TASK gives IrPZr (F-43m) an effective mass of electrons of 0.21 mₑ.
DFT (PBEsol) gives Cs2KCuF6 (Fm-3m) (-1.6% biaxial strain in the (111) plane) (remark: without LO-TO splitting) a highest Γ-point phonon frequency of 479 cm^-1.
DFT (r2SCAN) gives CGe4 (R3m) (+3% biaxial strain in the (0001) plane) a cell volume per atom of 19.3 A^3/atom.
PBE0-1/3 predicts that CdZnSn2As4 (I-4) (at 1.5 GPa) has a calculated energy gap of 1.72 eV.
Measurements on unstrained Ca2SnO4 (Pbam) find a band gap of 5.05 eV. hybrid DFT (HSE06) predicts that Ca2SnO4 (Pbam) (-3% biaxial strain in the (001) plane) has a calculated minimum direct band gap of 4.661 eV, a ΔE vs. the undeformed cell of 20.42 meV per atom and an average in-plane normal stress (+ tensile, − compressive) of -8.616 GPa.
LDA (VWN) gives C3Nb4V2 (P-3m1) (remark: doubtful) an average DOS within approximately ±0.2 eV of the Fermi level of 0.543 states/eV per atom.
Measurements on W (Im-3m) find a plasma energy of 6.41 eV (Drude fit by eye to infrared optical constants). Measurements on W (Im-3m) find a product of resistivity and mean free path of 10.1 10⁻¹⁶ Ω m² (film, by Fuchs' model, Fuchs-Sondheimer fit of resistivity against thickness). WC predicts that α-W has an average DOS within approximately ±0.2 eV of the Fermi level of 0.468 states/eV per atom, a mean Fermi speed of 8.146 10⁵ m/s, an intraband plasma frequency ω_p (isotropic average) of 7.760 eV and an orientationally averaged ρλ figure of merit of 8.003 10⁻¹⁶ Ω m².
rVV10 gives AsPTe3 (Cm) a cell volume per atom of 29.5 A^3/atom.